Simulation summary

Within DFT-PBE, the (001) scheelite-type ZrSiO4 surface (8.0 Å film) is found to have an IP of 7.37 eV. the (11-20) Zn3STe2 surface (space group P3m1) (4.1 Å film) was studied in HSE06@PBE, where its IP equals 6.17 eV. Within hybrid DFT (HSE06), a (001) film of NaAsF6 (about 8 Å thick (on the ordered crystal's own axes), with H for the outermost F) is found to have an IP of 9.53 eV. Within DFT (r2SCAN), the (10-10) 4H-SiC surface (space group P6_3mc) (10.7 Å film, hydrogen-capped) is found to have an IP of 5.20 eV. The (0001) surface of α-quartz SiO2 (space group P3221) (9.1 Å film) was studied in DFT (r2SCAN), where its IP equals 8.71 eV. In experiments on SiO2 (amorphous), the ionisation energy is 9.4 eV. A two-dimensional (2D) nanosheet of orthorhombic GeSe (3 layers) was studied in rev-vdW-DF2, where its IP equals 4.71 eV. Experimentally, GeSe (orthorhombic (GeS-type, Pnma)) has an ionisation energy of 5.47 eV (photoemission). the (010) ordered Mg0.5Zn0.5O surface (space group Cm) (8.3 Å film) was studied in DFT (LDA), where its IP equals 6.06 eV. A two-dimensional (2D) nanosheet of ordered Sn0.5Ge0.5Se (space group P2_1/m) (4 layers) was studied in HSE06@PBE, where its IP equals 4.90 eV. Within DFT-PBE, the (11-20) ordered Mg0.5Zn0.5Se surface (space group P3m1) (4.1 Å film) is found to have an IP of 6.22 eV. Within DFT-PBE, the (010) surface of TaNbO5 (space group P21/m) (9.6 Å film) is found to have an IP of 6.21 eV. the (10-10) hexagonal InN surface (9.2 Å film) was studied in DFT-PBE, where its IP equals 5.00 eV. the (010) Li5AlO4 surface (space group Pmmn) (9.6 Å film) was studied in PBE0@PBE, where its IP equals 6.51 eV. A two-dimensional (2D) nanosheet of As2O3 (space group Fdd2) (1 layer) was studied in r2SCAN+D3(BJ), where its IP equals 6.29 eV. the (010) ordered Zr0.5Ti0.5O2 surface (space group P2_1/m) (5.4 Å film) was studied in DFT-PBEsol, where its IP equals 7.34 eV. Within vdW-DF-cx, the (11-20) Ga3P2As surface (space group P3m1) (3.9 Å film) is found to have an IP of 5.37 eV. Within DFT-PBEsol, the (100) α-WO3 surface (space group P4/ncc) (5.2 Å film) is found to have an IP of 8.35 eV. A two-dimensional (2D) nanosheet of orthorhombic GeS (space group Pnma) (2 layers) was studied in rev-vdW-DF2, where its IP equals 5.12 eV. When GeS (orthorhombic layered, Pnma) is measured, the ionisation energy is 5.74 eV (XPS). the (010) AlB2N3 surface (space group Cm) (6.6 Å film) was studied in DFT (LDA), where its IP equals 5.26 eV. A (110)-cut slab of TlI (about 15 Å thick) was studied in HSE06@PBE, where its IP equals 5.74 eV. A two-dimensional (2D) nanosheet of BiSbSeTe2 (space group Pm) (2 layers) was studied in PBE+D3 (remark: doubtful), where its IP equals 4.73 eV. Within DFT-PBEsol, the (100) AgCuS surface (space group Cmcm) (7.8 Å film) is found to have an IP of 5.54 eV. Within HSE06@PBE, a two-dimensional (2D) nanosheet of 1T-HfS2 (space group P-3m1) (3 layers) is found to have an IP of 6.91 eV. the (11-20) ordered PbSe0.5Te0.5 surface (space group R-3m) (4.4 Å film) was studied in HSE03, where its IP equals 4.94 eV. the (11-20) In2GaAlSb4 surface (space group R3m) (11.4 Å film) was studied in revPBE, where its IP equals 4.41 eV.